First-principles data

formula, space group, method, remark, result, observed
AlCrSbO6, C2/m, r2SCAN+U, the magnetic order is undecided, magnetic moment 0.22 Bohr magnetons per atom, -
ThMnSiC, P4/nmm, DFT-r2SCAN, -, formation energy -0.53 eV per atom, -
KZnP, P2_13, HSEsol, -, cell volume per atom 23.5 Å³/atom, KZnP (P63/mmc): volume = 24.48 Å³/atom (diffraction)
RhGeS, P2_1/c, DFT-r2SCAN, -, density 6.98 g/cm3; energy relative to the most stable decomposition products 36 meV/atom; cohesive energy per atom 4.66 eV per atom; DOS(E_F) 0.05 per eV per atom, -
FeVMoO7, Pmn2_1, r2SCAN+U, -, computed band gap 2.53 eV, -
BiRhSe, P2_13, r2SCAN+rVV10, -, density 10.32 g/cm3; energy relative to the most stable decomposition products -110 meV/atom; cohesive energy per atom 4.19 eV per atom, "density = 10.47 g/cm³ (pyrite type, 298 K, ordered, X-ray density)"
WRe3Al4, P4mm, DFT-r2SCAN, -, cell volume per atom 14.4 Å³/atom, -
TiMn6Ge6, Cmm2, DFT-r2SCAN, -, density 7.04 g/cm3; energy relative to the most stable decomposition products 105 meV/atom; cohesive energy per atom 3.79 eV per atom; DOS(E_F) 0.48 per eV per atom, -
Fe2OBr4, P1, DFT-PBE, -, maximum on-site magnetic moment 3.51 Bohr magnetons; J_s 0.00 T, -
ReB2-type MnB2, P63/mmc, DFT-r2SCAN, -, formation energy -0.23 eV per atom, "MnB2 (P6/mmm): formation enthalpy = -63.4 kJ/mol (at 298 K, by high-temperature solution calorimetry)"
Hf6NiSb2, P-62m, DFT-r2SCAN, -, B_0 133 GPa, -
S8O, P-1, r2SCAN+D4, -, formation energy -0.10 eV per atom, -